First-principles data

Compound; Symmetry; Case; Method; Remark; Result; experiment
Cu3Pd; Pmm2, #25; -; AM05; -; cell volume per atom 12.3 Å³/atom; Cu3Pd (P4/mmm): volume = 12.50 Å³/atom (diffraction)
AlCo2Si2; P-3m1, #164; -; optPBE-vdW; -; DOS near E_F (about ±0.2 eV) 0.307 states/eV per atom; -
CdMn2Y; R3m, #160; -; AM05; doubtful: a missing or small moment may come from starting with too little spin, or none; "DOS near E_F (about ±0.2 eV) 0.989 states/eV per atom; mean carrier speed at the Fermi energy 2.164 10⁵ m/s; max. atomic spin moment m_s 0.000 Bohr magnetons"; -
orthorhombic CuGeO3; Pmma; -; rVV10; not the ground state; max. atomic spin moment m_s 0.646 Bohr magnetons; -
magnesite (magnesium carbonate); -; pressurized to 5 GPa; DD-r2SCANH; -; calculated smallest direct gap 9.894 eV; -
In2SbAsS6; Pmn21; -; DFT-PBEsol; -; "isotropic aggregate V_S 1.720 km s⁻¹; θ_D from the mean sound velocity 200.3 K"; -
ZnHg2Pb2S5; I-4m2, #119; -; DFT-PBEsol; without LO-TO splitting; ω_max(Γ) 275 1/cm; -
theta-aluminum(III) oxide; -; -0.5% [010] uniaxial strain; r2SCAN+rVV10; -; "strain energy 0.275 meV per atom; uniaxial stress (tension positive) -1.898 GPa"; -
MoCs2OBr5; I4mm, #107; (001) biaxial strain, ε = +3%; DFT-HSE06; without LO-TO splitting; ω_max(Γ) 1024 1/cm; -
Cu3Ti2Mg; P4/mmm, #123; constrained to the MgTi2Pd3 lattice; DFT-HSE06; -; "DOS near E_F (about ±0.2 eV) 0.551 states/eV per atom; DOS spin polarization near E_F 15.68 %; max. atomic spin moment m_s 1.068 Bohr magnetons"; -
Ni4Ca2B4ON; Cmmm, #65; -; PBEsol+DMFT; -; "maximum PM-phase persistent d-shell moment 0.039 Bohr magnetons; largest instantaneous d-shell moment m_inst 1.043 Bohr magnetons; quasi-particle mass in units of the bare band mass 1.156"; -
As5P3; P3m1, #156; -; r2SCAN+rVV10; -; DOS near E_F (about ±0.2 eV) 0.122 states/eV per atom; -
Cr3Si-type Nb3Si; -; +1% [110] uniaxial strain; DFT-r2SCAN; -; "DOS near E_F (about ±0.2 eV) 1.291 states/eV per atom; strain energy 1.011 meV per atom; uniaxial stress (tension positive) 1.968 GPa"; -
ordered PbS0.2Se0.4Te0.4; I4mm, #107; -; vdW-DF-C09; -; formation energy per atom -0.52 eV per atom; -
BeZn3Se3Te; R3m; -; DFT-HSE06; -; calculated band gap 1.74 eV; -
AlMoTi2; P4/mmm, #123; -; DFT-PBEsol; -; compression modulus 146 GPa; -